Calculated properties

gold diantimonide in Fm-3m by r2SCAN -> elastic constant C11 89.93 GPa, elastic constant C12 73.55 GPa, elastic constant C44 -10.06 GPa
CsLaTiNbO6 in F-43m by PBEsol -> density 6.566 g/cc, mean nearest-neighbour distance 2.163 Å, a-axis length 8.013 Å, mean bond length between the Cs site and its 12 nearest neighbours 2.833 Å
SnHfSi2O8 in Cmmm by r2SCAN -> bulk elastic modulus 262 GPa
Sc2In2YN5 in Imm2 by PBEsol -> atomic volume 12.4 Å³ per atom
SrCr4O8 in R-3m by r2SCAN -> maximum local spin moment 2.750 μ_B
tantalum(V) oxide in Pbam, +3.6% shear strain between [100] and [010] by HSE06@PBE -> calculated band gap E_g 4.80 eV; vs measured: unstrained Ta2O5 (phase not stated): band gap = 3.9 eV
2H-carborundum in P63mc, started as wurtzite by PBEsol (remark: doubtful: it includes the strain energy of another functional's geometry) -> energy per atom referenced to form 1 in space group P63mc 3.13 meV/atom
ordered AlAs0.25Sb0.75 in Cm, +0.75% biaxial strain in the (010) plane by PET-OMat-S (machine-learned potential) -> total energy per atom referenced to zero strain 1.009 meV/atom, mean biaxial stress (tension positive) 0.781 GPa
beta-elemental tin, at 2 GPa by PBEsol -> atomic volume 25.9 Å³ per atom; vs measured: Sn (I41/amd) at ambient pressure: volume = 27.06 Å³/atom (298 K, diffraction)
MoIrSi in F-43m by PBE -> N(E) within ~0.2 eV of E_F 0.769 states/eV per atom, polycrystalline shear modulus in the Voigt-Reuss-Hill approximation 66.11 GPa, VRH Young's modulus 180.2 GPa, elastic constant C11 284.0 GPa, elastic constant C12 186.8 GPa, elastic constant C44 81.21 GPa
tin(II) selenide, 2D sheet by HSE06 (remark: doubtful: the k-points may have missed a band edge, or a crossing of bands) -> E_vac − E_CBM 3.19 eV
Mn2Rh3C4 in P63/mmc by PBE -> a-axis length 3.156 Å, c lattice constant 20.49 Å
Mn2PAs in Pmn21, -3% biaxial strain in the (001) plane by PBEsol -> spin polarization near the Fermi level -44.09 %, maximum local spin moment 1.400 μ_B, mean biaxial stress (tension positive) -10.37 GPa
CdBeSSe in P3m1 by PBE -> hole effective mass m_h* harmonically averaged over directions 0.374 m_0
Pd2AuAg in C2/m, at 5 GPa by r²SCAN+SOC -> Fermi-level density of states 0.516 states/eV per atom, mean carrier speed at the Fermi energy 5.462 10⁵ m/s
MoMnZnAl9 in P-6m2 by SevenNet-0 (machine-learned potential) -> ΔE_f -0.16 eV/atom
Ti3VWC5 in R3m by PBEsol (remark: doubtful: it includes the strain energy of another functional's geometry) -> ΔE_f -0.65 eV/atom
Sb2STe2, 2D sheet, +1.5% biaxial strain in its plane by PBE+D3 (remark: doubtful: the k-points may have missed a band edge, or a crossing of bands) -> E_vac − E_CBM 5.51 eV
EuBi2O4Br in P4/mmm, -1.2% biaxial strain in the (001) plane by PET-OMat-S (machine-learned potential) -> total energy per atom referenced to zero strain 3.250 meV/atom, mean biaxial stress (tension positive) -2.385 GPa
Ta3Ti2C5 in C2/m by MACE-MPA-0 (machine-learned potential) -> atomic volume 10.8 Å³ per atom
alpha-sodium azide by GLLB-SC -> effective mass of electrons 1.37 m_0
KInCu2O4 in Amm2 by PBE (remark: doubtful: it includes the strain energy of another functional's geometry) -> ΔE_f -0.75 eV/atom
ordered Ge2.5Si0.5N4 in Pm by HSE06@PBE -> calculated lowest direct bandgap 3.736 eV
In2Ga3AuSb6 in P3m1 by LDA -> atomic volume 29.4 Å³ per atom